DFT results

| Crystal | Symmetry | Case | expt. | Theory | Remark | Magnetic moment per atom [Bohr magnetons per atom] |
|---|---|---|---|---|---|---|
| tetragonal PdNi₂Ga | P4/mmm | cell parameters taken from PdNi₂Al | - | BLYP | - | 0.2 |
| Re2SSeTe2 | P3m1 | - | - | r2SCAN meta-GGA | doubtful | 0.2 |
| hexagonal Co₉Ni₂Ir | P6̄2m | - | - | SOGGA11 | - | 1.4 |
| ScSbNi2O6 | R3 | -1.5% biaxial strain in the (11-20) plane | - | HSE06 hybrid DFT | not the ground state | 0.4 |
| tetragonal Gd₂YAg₂Al | I4mm | - | - | HSE06 hybrid DFT | - | 2.4 |
| orthorhombic PtPO₂F₆ | Cmmm | - | - | HSE06+D3(BJ) | - | 0.1 |
| cubic ordered Hf₀.₅Zr₀.₅Mn₂ | F4̄3m | - | - | rev-vdW-DF2+SOC | - | 0.4 |
| ZrCo2As2 | I4/mmm | on the lattice of ZrCo2P2 | - | DFT (PBEsol) | - | 0.2 |
| hexagonal Fe₃Sn | - | under biaxial strain of +2.4% in the (0001) plane, other dimensions fixed | Fe3Sn (P63/mmc): net moment = 1.7 μB/atom (at 2 K, by SQUID magnetometry, on a single crystal) | HSE06 hybrid DFT | - | 2.2 |
| orthorhombic Sr₂ZnCuO₄ | Amm2 | - | - | BLYP | - | 0.0 |
| NiCrF6 | R-3 | on the lattice of NiMoF6 | - | HSE06 hybrid DFT | - | 0.0 |
| RuOF | P3m1 | - | - | r2SCAN+rVV10+SOC | - | 0.3 |
| trigonal TiPt₃S₆Te₂ | P3m1 | - | - | DFT (PBEsol) | - | 0.0 |
| Mn2Bi | P4/nmm | - | - | DFT-LDA | not the ground state | 2.4 |
| cubic Sr₂FeWO₆ | Fm3̄m | - | - | v2-sregTM | doubtful: the run may have ended in a false, metastable or unconverged electronic or spin state | 0.2 |
| cubic Ba₂CrTaO₆ | Fm3̄m | - | - | r2SCAN meta-GGA | not the ground state | 0.3 |
| tetragonal TaCo₂Ni | P4/mmm | - | - | r2SCAN meta-GGA | - | 0.2 |
| tetragonal Cu₂FeCl₄ | I4̄2m | - | - | LDA+U | - | 0.0 |
| monoclinic CrAu₄ | C2/m | biaxially strained by +3% in the (001) plane | - | HSE06 hybrid DFT | - | 0.0 |
| monoclinic wolframite-type CuWO4 | P2/c | +3% biaxial strain in the (010) plane | - | DFT-LDA | not the ground state | 0.1 |
| CuMn2InS4 | I-42m | - | - | r2SCAN+rVV10 | - | 0.0 |
| rhombohedral Fe₇Pd | R3̄m | - | - | SCAN+rVV10 | - | 2.5 |
| Co3Sn2Ge2 | Immm | - | - | DFT (PBEsol) | - | 0.1 |
| orthorhombic ZnCu₃O₄ | Pmm2 | - | - | PBEsol+SOC | - | 0.0 |